formula & symmetry & theory & remark & result & measured \\
\hline
Co3CuO4 & I-42m & r2SCAN+U & - & volume 11.5 Å³/atom & - \\
O7Rh2W & P21/c & r2SCAN+rVV10 & - & volume 11.2 Å³/atom & - \\
SrRu2O6 & P-31m & HSE06 fit to orders, Monte Carlo & classical, and 367 K with the quantum factor & Néel temperature from HSE06 energy mapping 220 K & Néel temperature = 565 K (by neutron diffraction and magnetisation, on a powder) \\
Fe2NiO4 & P4122 & r2SCAN+U & - & site magnetic moment (max.) 3.94 μB; magnetization 0.32 T; energy of the lowest non-ferromagnetic order relative to the ferromagnetic state -208 meV per magnetic atom & Fe2NiO4 (Fd-3m): ordered moment = 4.73 μB (for Fe, octahedral site, neutron diffraction); Fe2NiO4 (spinel, Fd-3m): saturation magnetisation = 0.339 T (298 K) \\
CdInSbTe & R3m & r2SCAN+rVV10 & - & crystallographic density Dx 5.70 g cm⁻³; energy relative to competing phases 17 meV per atom; E_coh 2.66 eV atom⁻¹ & - \\
AgMo3O14P2 & P21/m & r2SCAN+U & the magnetic order is undecided & site magnetic moment (max.) 0.41 μB; magnetization 0.05 T; energy of the lowest non-ferromagnetic order relative to the ferromagnetic state -1 meV per magnetic atom & - \\
OSTe & P-1 & r2SCAN+rVV10 & - & crystallographic density Dx 4.39 g cm⁻³; energy relative to competing phases 86 meV per atom; E_coh 3.33 eV atom⁻¹ & - \\
Te5VY2 & C2 & r2SCAN+rVV10 & - & volume 31.3 Å³/atom & - \\
Sb2Se7V & P-1 & r2SCAN+rVV10 & - & site magnetic moment (max.) 1.31 μB; magnetization 0.00 T; energy of the lowest non-ferromagnetic order relative to the ferromagnetic state -59 meV per magnetic atom & - \\
NbSn2Ti & P2/m & r2SCAN meta-GGA & - & crystallographic density Dx 7.83 g cm⁻³; energy relative to competing phases 74 meV per atom; E_coh 4.60 eV atom⁻¹; DOS at the Fermi level 0.64 per eV per atom & - \\
O2SnTh2 & I4/mmm & r2SCAN meta-GGA & - & crystallographic density Dx 9.82 g cm⁻³; E_coh 6.93 eV atom⁻¹; DOS at the Fermi level 0.131 per eV per atom & - \\
CoNiO5Sn & P-1 & r2SCAN+U+rVV10 & - & crystallographic density Dx 5.73 g cm⁻³; energy relative to competing phases 179 meV per atom & - \\